DFT results

MACE-MPA-0 (machine-learned potential) gives a neutral Cu vacancy in V2PdCu (P4/mmm) (32-atom cell, from the pure elements) a formation energy E_f of 1.5 eV. DFT (PBEsol) gives the point defect V(O)^0 in Y3O (P6322) (supercell of 24 atoms) a DOS within ~0.4 eV of EF of 1.145 states/eV per atom. HSE06 hybrid DFT predicts that CaRh2GaGe (P4/nmm) has a DOS within ~0.2 eV of EF of 0.298 states/eV per atom. r2SCAN meta-GGA predicts that the point defect Ni(Rh)^0 in NiRh2Al3 (P-3m1) (supercell of 36 atoms) has a DOS within ~0.4 eV of EF of 0.504 states/eV per atom. DFT (PBEsol) predicts that LaIr2GaGe (P4/nmm) has a C33 of 221.7 GPa, a C44 of 54.24 GPa, a Poisson's ratio νH in the Hill approximation of 0.371, a longitudinal acoustic velocity (polycrystalline average) of 4.261 km/s, a transverse wave speed cT in a polycrystalline solid of 1.931 km/s and a θD^el of 245.7 K. r2SCAN meta-GGA gives La5Rh2Ge (Fmmm) a DOS within ~0.4 eV of EF of 0.849 states/eV per atom. HSE06 hybrid DFT predicts that Ta2Au (P4/nmm) has a DOS within ~0.4 eV of EF of 0.506 states/eV per atom. HSE12s gives the point defect Bi(Si) (5-fold site) in BaPdSi3 (I4mm) (1-in-15 replacement) a DOS within ~0.4 eV of EF of 0.291 states/eV per atom. DFT (PBEsol) predicts that LiCd2La3Pd3 (Amm2) has an E_form of -0.6 eV/atom. DFT (PBEsol) gives a neutral Al vacancy (next to 4 Al, 9 Co and 1 Cu) in Co3CuAl2 (P4mm) (24-atom cell) a DOS within ~0.4 eV of EF of 0.924 states/eV per atom, a spin polarization near EF of -47.47 %, a total spin magnetic moment of the cell of 12.76 μ_B and a largest atomic spin magnetic moment of 1.452 μ_B. DFT-LDA gives WFeCo2 (P4/mmm) a DOS within ~0.4 eV of EF of 1.034 states/eV per atom. HISS gives Si substituting for Ge (site 1 of 3) in Y2Ni3TiGe4 (C222) (1 in 12) a DOS within ~0.4 eV of EF of 0.280 states/eV per atom. r2SCAN+rVV10 gives a sheet of PbSnSe2 (R3m) (1 layer) a cleavage energy of 0.8 J/m^2. DD-r2SCANH predicts that GeAl2O4 (Ama2) has a calculated largest Eg near the Fermi energy of 6.807 eV and a calculated energy gap between occupied and unoccupied states of 6.807 eV. Experimentally, undoped MgMoO4 (C2/m) has a band gap of 4.97 eV (single crystal, optical absorption edge). HISS gives the point defect Ga(Mg) (site 2 of 2) in beta-magnesium molybdate (Ga doping level: 25%) a calculated largest Eg near the Fermi energy of 3.080 eV, a calculated energy gap between occupied and unoccupied states of 2.387 eV and a total spin magnetic moment of the cell of 1 μ_B. r2SCAN meta-GGA gives the Nb5S2 (1 1 0) surface (I4/mmm) (film thickness 11.8 Å) a DOS within ~0.2 eV of EF of 0.739 states/eV per atom. DFT-LDA predicts that the (11-20) surface of Nb4B2SnS (P-6m2) (8.2 Å film) (remark: doubtful: it includes the strain energy of another functional's geometry) has an E_surf of 2.9 J/m^2. BLYP predicts that Ti4Nb4Si5Ge3 (Pm) has a DOS within ~0.4 eV of EF of 0.553 states/eV per atom. PET-OMAD-S (machine-learned potential) gives the BaMg2Au (0 0 1) surface (Cmcm) (film thickness 12.6 Å) an E_surf of 0.6 J/m^2. HSE06 hybrid DFT gives LaCN2F (Cmcm) a calculated band gap Eg of 4.0 eV. DFT (PBEsol) predicts that WTiO4 (I-4m2) has a C44 of 60.49 GPa and a Poisson's ratio νH in the Hill approximation of 0.266. r2SCAN meta-GGA gives Zn substituting for Ta in ferroelectric LiTaO3 (R3c) (1 in 8) a total spin magnetic moment of the cell of 3 μ_B and a largest atomic spin magnetic moment of 0.784 μ_B. mBEEF gives the ScMnGe (0 0 1) surface (I4/mmm) (film thickness 6.7 Å) a DOS within ~0.2 eV of EF of 0.649 states/eV per atom, a spin polarization near EF of -53.47 % and a largest atomic spin magnetic moment of 2.190 μ_B. r2SCAN meta-GGA gives Mg3Y3Cu2Ga (P31m) a unit cell dimension a of 7.510 Å and a lattice constant c of 4.032 Å. rVV10 gives an ultrathin sheet of TaSnSSe3 (Pm) (1-layer) an E_form of -0.5 eV/atom. r2SCAN meta-GGA gives the Co2Al3 (10-11) surface (R-3m) (film thickness 9.4 Å) a DOS within ~0.2 eV of EF of 0.428 states/eV per atom, a spin polarization near EF of -9.87 % and a largest atomic spin magnetic moment of 1.841 μ_B. HSE06 hybrid DFT gives Y3ScAl2N6 (C2/m) a calculated band gap Eg of 1.7 eV. When HgSe (F-43m) is measured, the band gap is 0.0 eV (zero-gap material). HSE06 hybrid DFT predicts that cinnabar-type HgSe (P3221) has a calculated largest Eg near the Fermi energy of 2.104 eV and a calculated energy gap between occupied and unoccupied states of 2.104 eV. In the lab, undoped SrSnO3 (perovskite, Pnma) shows an optical gap of 4.06 eV. r2SCAN meta-GGA gives the point defect In(Sn) in perovskite strontium tin oxide (Pnma) (1-in-8 replacement) a calculated largest Eg near the Fermi energy of 2.771 eV and a calculated energy gap between occupied and unoccupied states of 0.000 eV. HSE06 hybrid DFT predicts that the point defect S(O) (site 2 of 3) in clinopyroxene magnesium metagermanate (C2/c) (1-in-24 replacement) has a unit cell dimension a of 9.713 Å, a length of lattice vector b of 9.086 Å, a lattice constant c of 5.221 Å, a d_avg (doped site to nearest atom) of 2.085 Å and a relative change in volume per atom of 3.358 %. PET-OMat-S (machine-learned potential) predicts that SrCo2Sb2 (I4/mmm) has an atomic volume of 21 Å³ per atom. r2SCAN meta-GGA gives the Ta2Nb5 (0001) surface (R-3m) (film thickness 13.3 Å) an E_surf of 2.9 J/m^2.